Computed values

compound	symmetry	case	method	remark	result	measured
TaNbFe4In2	R-3m	+2.4% biaxial strain in the (0001) plane	RPBE	-	theoretical energy gap 0.00 eV	-
β-Ge3N4	-	-1% biaxial strain in the (0001) plane	PBE0@PBE	-	theoretical energy gap 4.09 eV	-
CdO	Fm-3m	-	LDA	-	bulk modulus K 162 GPa	bulk modulus 150 GPa (powder, high-pressure X-ray diffraction)
W2MoN3	Imm2	+2.4% biaxial strain in the (001) plane	SevenNet-0 (machine-learned potential)	-	atomic volume 10.6 Å³ per atom	-
Si2N2O	Cmc21	at 8 GPa	PBEsol	without LO-TO splitting	maximum zone-center phonon frequency (no LO-TO splitting) 1065 1/cm	-
Pb5Se3Te2	C2/m	-0.8% biaxial strain in the (0001) plane	PBEsol	doubtful: the gap is so narrow that the bands may be inverted	harmonic mean of the directional hole effective masses 0.102 mₑ	-
CoSe	P63/mmc	-3.6% uniaxial strain along [0001]	PBEsol	-	density of states within about 0.2 eV of the Fermi energy 0.899 states/eV per atom; strain energy per atom 11.76 meV per atom; σ (uniaxial, tension positive) -7.827 GPa	-
Ta3NiSi4	Pm	-3% biaxial strain in the (001) plane	PBEsol	doubtful: the average over energy may be far from the value at the Fermi level itself, and can even change the other way	density of states within about 0.2 eV of the Fermi energy 0.383 states/eV per atom	-
Cs2RbInF6	Fm-3m	-	HSE06@PBE	-	theoretical smallest valence-to-conduction band gap at the same k-point 7.611 eV	-
InGaAlN3	Cm	-	PBE	-	harmonic mean of the directional hole effective masses 0.349 mₑ; isotropic shear modulus μ (Hill approximation) 82.11 GPa; Young's modulus (Voigt–Reuss–Hill average) 209.8 GPa	-
Sn2CSi5	Cmm2	-	MACE-MPA-0 (machine-learned potential)	-	bulk modulus K 66 GPa	-
Cr3Si	Pm-3n	-	PBEsol	-	cell parameter a 4.464 Å; theoretical density 6.870 g cm⁻³; mean NN distance 2.298 Å; d_min(Si–first shell) 2.496 Å; longest Si bond length in the first coordination shell 2.496 Å	a = 4.556 Å (A15), density 6.4 g/cm³
B2NP	C2/m	at 1 GPa	HSE06@PBE	-	theoretical smallest valence-to-conduction band gap at the same k-point 1.475 eV	-
Hf2SnSiO8	I-4m2	-	mBJ	-	theoretical energy gap 5.38 eV	-
kesterite-type MgCu2SnS4	-	-	PBEsol	-	harmonic mean of the directional hole effective masses 0.266 mₑ	-
CoNiSi4	C2/m	-	r2SCAN	doubtful: the average over energy may be far from the value at the Fermi level itself, and can even change the other way	density of states within about 0.4 eV of the Fermi energy 0.166 states/eV per atom	-